DFT results

Crystal, Symmetry, System, Method, Remark, Result, experiment
hexagonal InN, -, -, GFN1-xTB (tight binding), -, cell volume per atom 17.4 Å³/atom, volume 15.39 Å³/atom (diffraction)
PtPdY3La2, P-1, -0.75% biaxial strain in the (001) plane, DFT (r2SCAN), -, DOS near E_F (about ±0.4 eV) 1.104 states/eV per atom; E_strain 0.786 meV per atom; avg. in-plane stress (+ = tension) -0.625 GPa, -
AuCrZr2, P4/mmm, -, MACE-MPA-0 (machine-learned potential), -, K_0 104 GPa, -
Au3Pd4V, Fmmm, -, DFT (r2SCAN), -, cell volume per atom 15.8 Å³/atom, -
ordered Cs0.5Na0.5ZnP, P4mm, -, DFT (PBEsol), without LO-TO splitting, highest phonon wavenumber at q = 0 (without LO–TO splitting) 298 1/cm, -
SnGaLiSe4, I-4, -, MACE-MPA-0 (machine-learned potential), -, min. optical phonon freq. at Γ (imag. as negative) 61.61 1/cm, -
Bi2Te3, C2/m, at 0.5 GPa, GFN1-xTB (tight binding), -, cell volume per atom 27.4 Å³/atom, Bi2Te3 (R-3m) at ambient pressure: volume 33.87 Å³/atom (diffraction)
Bi4S3, R-3m, on the lattice of Sb4S3, r²SCAN+D3(BJ), -, mean nearest-neighbor separation 2.813 Å; mean distance between the Bi site and its first-shell neighbors 2.868 Å, -
ordered Ag2FeSnSe3.5S0.5, Pm, -, r²SCAN+rVV10, -, max. atomic spin moment m_s 3.384 μ_B, -
CoCsCl3, P6_3/mmc, +1.5% biaxial strain in the (0001) plane, DFT (r2SCAN), -, length of lattice vector a 7.358 Å; unit-cell edge length c 5.957 Å; density 3.546 g cm⁻³; mean nearest-neighbor separation 2.688 Å; shortest Co nearest-neighbour distance 2.439 Å; maximum first-shell bond length around cobalt 2.439 Å, "unstrained CoCsCl3 (P63/mmc): a = 7.202, c = 6.032 Å (diffraction)"
Sc2NbMo3, R-3m, -, PET-MAD-S 1.6 (machine-learned potential), without LO-TO splitting, highest phonon wavenumber at q = 0 (without LO–TO splitting) 287 1/cm, -
CuFeO3, R-3, -, TASK, -, magnetic moment per atom 0.00 μB/atom, -
Pb2OF2, P4_2/nmc, -, DFT (PBEsol), -, enthalpy of formation -1.89 eV atom⁻¹, -
Li6Cu2In, Immm, on the lattice of Cu2Au6In, SOGGA11, doubtful: it relaxed to a cell whose proportions differ from the given one's by over 8%, calculated electronic band gap 0.00 eV, -
orthorhombic SiSe2, -, -, MACE-MPA-0+D3(BJ) (machine-learned potential), without LO-TO splitting, highest phonon wavenumber at q = 0 (without LO–TO splitting) 451 1/cm, "highest zone-centre phonon 515 cm⁻¹ (bulk chain structure of edge-sharing tetrahedra, Raman)"
ordered TiNi2In0.5Ga0.5, P4/mmm, -, DFT-LDA, -, cell volume per atom 12.8 Å³/atom, -